First-principles data

Compound  Space group  System  Functional  Remark  Result  expt.
C14H12Cl6Si2  P-1  +1% biaxial strain in the (001) plane  HSE06+D3  doubtful  direction-averaged hole mass m_h (harmonic mean) 4.913 mₑ  -
orthorhombic VPdAu  Pmmm  under uniaxial strain of +2% in the [001] direction  SCAN  -  calculated energy band gap 0.00 eV  -
rhombohedral Hf3CrN4  R-3m  -  DFT (PBEsol)  -  density of electronic states g(E) within roughly 0.2 eV on either side of the Fermi level 0.264 states/eV per atom; spin polarization around the Fermi energy -25.98 %; maximum spin magnetic moment on a single atom 1.915 Bohr magnetons  -
Ne  Fm-3m  -  HSE06+D3  doubtful: the pseudopotential, basis or grid may have caused an error  calculated energy band gap 14.71 eV  Ne (Fm-3m): band gap = 21.58 eV (at an unstated temperature, by optical transmission, on a film)
orthorhombic Mo3V  Cmcm  -  PET-OMat-S (machine-learned potential)  -  cell volume per atom 15.2 Å3/atom  -
parkerite-type Pd3Bi2Se2  -  -  vdW-DF  -  cell volume per atom 24.2 Å3/atom  -
monoclinic ordered Mg0.25Cd0.75HfN2  C2  in the MgZn3Hf4N8 lattice  TM  -  calculated energy band gap 1.92 eV  -
monoclinic Fe3Cu5  P2/m  under 16 GPa  r2SCAN meta-GGA  doubtful  net magnetic moment μ 0.00 μB per atom  -
ZnBi2  P6/mmm  -  SevenNet-0 (machine-learned potential)  doubtful: it relaxed to a cell whose proportions differ from the given one's by over 8%; without LO-TO splitting  maximum zone-center phonon frequency (no LO-TO splitting) 57 1/cm  -
tetragonal Co2Pd2Cu  I4mm  -  DFT (PBEsol)  -  density 10.61 g/cm³; average nearest-neighbor distance 2.495 Å; a-axis lattice constant 2.643 Å; lattice parameter c 17.66 Å; average distance from the Cu site to its 12 nearest neighbors 2.584 Å  -
orthorhombic ordered Ba0.5Sr0.5NbO3  Imm2  in the BaSrTi2O6 lattice  r2SCAN meta-GGA  -  calculated energy band gap 0.00 eV  -
TiMoNiSi3  Amm2  -  OFR2  -  density of electronic states g(E) within roughly 0.2 eV on either side of the Fermi level 0.697 states/eV per atom  -
rhombohedral Ti2Si5C7  R3m  (0001) plane strained biaxially by -2.25%  MACE-MPA-0 (machine-learned potential)  -  E_strained − E_unstrained 15.77 meV/atom; mean in-plane stress (negative in compression) -10.07 GPa  -
cubic SiO2  Ia-3d  (111) plane strained biaxially by +0.75%  DFT (PBEsol)  -  calculated energy band gap 5.66 eV  unstrained SiO2 (phase not stated): band gap = 9.0 eV (300 K)
tetragonal HfGeO4  I41/a  (110) plane strained biaxially by +1.2%  HSE06 hybrid DFT  -  calculated energy band gap 6.07 eV  -
In2Al5Sb6As  R3m  -4.5% biaxial strain in the (0001) plane  HSE06 hybrid DFT  -  relative change in the (0001) interplanar spacing 2.561 %  -